Calculated properties

Task: estimate the HSE result for CsGdP4O12 (P2_1/c).
Answer: computed minimum direct band gap 7.57 eV

Q: What does HSE give for CsMnBr3 (P63/mmc)?
A: The computed minimum direct band gap is 4.75 eV.

Task: estimate the r²SCAN+U result for ZnNiTiO4 (Imma).
Answer: computed minimum direct band gap 1.99 eV

Q: What does HSE give for Cs6TaP4 (P6_3mc)?
A: The computed minimum direct band gap is 0.20 eV.

Q: What does HSE give for Ca2FeO4 (Pbam)?
A: The computed minimum direct band gap is 0.91 eV.

Task: estimate the HSE result for Ag2BeGeS4 (I-4).
Answer: computed minimum direct band gap 2.66 eV and computed band gap with SOC 2.65 eV

Q: What does HSE give for Rb2YBiS4 (P2/m)?
A: The computed minimum direct band gap is 2.98 eV, the computed band gap with SOC is 2.21 eV and the computed lowest direct bandgap including spin-orbit interaction is 2.38 eV.

Q: What does HSE give for Ag3AuS2 (R32)?
A: The computed minimum direct band gap is 2.45 eV, the computed band gap with SOC is 2.08 eV and the computed lowest direct bandgap including spin-orbit interaction is 2.39 eV.

Q: What does HSE give for Rb2RhTe3O12 (R-3m)?
A: The computed minimum direct band gap is 1.83 eV.

Task: estimate the HSE result for NaBa2CuO4 (P4/mmm).
Answer: computed minimum direct band gap 2.41 eV and computed band gap with SOC 2.12 eV

Task: estimate the HSE result for SbAtBr2 (C2/m).
Answer: computed minimum direct band gap 2.20 eV, computed band gap with SOC 1.75 eV and computed lowest direct bandgap including spin-orbit interaction 1.81 eV

Task: estimate the GW (G0W0@r²SCAN) result for KCa2(HPO4)(H2PO4)3·2H2O (P1).
Answer: computed minimum direct band gap 9.03 eV, renormalisation factor Z at the valence-band maximum 0.81 and Z(CBM) 0.88

Q: What does r²SCAN give for SrZnO2 (R-3m)?
A: The computed minimum direct band gap is 3.45 eV.
When SrZnO2 (Pnma) is measured, the band gap is 3.95 eV (nanostructure, optical absorption edge).

Task: estimate the GW (G0W0@r²SCAN) result for β-GaSe.
Answer: computed minimum direct band gap 2.22 eV, renormalisation factor Z at the valence-band maximum 0.78, Z(CBM) 0.80, computed band gap with SOC 2.19 eV and computed lowest direct bandgap including spin-orbit interaction 2.19 eV
In experiments on GaSe (P63/mmc), the smallest direct gap is 1.97 eV (powder, diffuse reflectance) and the band gap is 2.0 eV.

Q: What does HSE give for Sr2CoN2 (C2/m)?
A: The computed minimum direct band gap is 1.89 eV.

Q: What does GW (G0W0@r²SCAN) give for BeZnGe2As4 (I-4)?
A: The computed minimum direct band gap is 1.70 eV, the renormalisation factor Z at the valence-band maximum is 0.78, the Z(CBM) is 0.78, the computed band gap with SOC is 1.36 eV and the computed lowest direct bandgap including spin-orbit interaction is 1.60 eV.

Task: estimate the HSE result for NaZnAlF6 (P-31c).
Answer: computed minimum direct band gap 8.22 eV and computed band gap with SOC 8.21 eV

Q: What does HSE give for PdSnS (Pca2_1)?
A: The computed minimum direct band gap is 0.63 eV, the computed band gap with SOC is 0.33 eV and the computed lowest direct bandgap including spin-orbit interaction is 0.60 eV.

Q: What does HSE give for Tl2U2HfSe6 (C2/m)?
A: The computed minimum direct band gap is 0.83 eV.

Task: estimate the HSE result for Ca2MnVO6 (P-1).
Answer: computed minimum direct band gap 1.46 eV

Q: What does HSE give for Ba2BrCl3 (P-4m2)?
A: The computed minimum direct band gap is 6.45 eV and the computed band gap with SOC is 6.31 eV.

Q: What does r²SCAN+rVV10 give for C16H17NO4 (P21)?
A: The computed minimum direct band gap is 3.69 eV.

Task: estimate the HSE result for Ba2PdPoO6 (Fm-3m).
Answer: computed minimum direct band gap 0.77 eV, computed band gap with SOC 0.36 eV and computed lowest direct bandgap including spin-orbit interaction 0.36 eV

Q: What does r²SCAN+rVV10 give for Rb4ZnBi2 (R-3m)?
A: The computed minimum direct band gap is 0.80 eV and the computed band gap with SOC is 0.37 eV.